First-principles data

When W₂Nb₃C₅ [P-6m2, #187] is calculated with DFT-r2SCAN, the density of states within about 0.2 eV of the Fermi level is 0.522 states/eV per atom.
When WVN [P2/m, #10] is calculated with DFT-r2SCAN, the volume is 11.2 Å³/atom.
We ran DFT-PBEsol on ZrSnS₄ [I-4, #82] and found that its mean electron effective mass is 0.67 m_e.
When CaZn₃Te₄ [Pm, #6] is calculated with MACE-MPA-0 (machine-learned potential) (remark: without LO-TO splitting), the highest zone-center phonon frequency is 208 cm-1.
When InN (indium nitride) (+1.5% [1-100]/[0001] shear strain) is calculated with vdW-DF3-opt1 (remark: without LO-TO splitting), the highest zone-center phonon frequency is 561 cm-1. Experiment gives InN (F-43m) a highest zone-centre phonon of 457 cm⁻¹ (film, Raman scattering).
When alpha-TiPt is calculated with DFT-PBEsol, the volume is 15.1 Å³/atom. In experiments on TiPt (Pm-3m), the volume is 16.26 Å³/atom (diffraction).
We ran DFT-r2SCAN on ordered Sr₀.₅Ba₀.₅O [I4₁/amd, #141] and found that its formation energy is -2.88 eV/atom.
When Na₂TlInI₄ [P2/m, #10] is calculated with DFT-PBEsol, the bulk modulus is 17 GPa.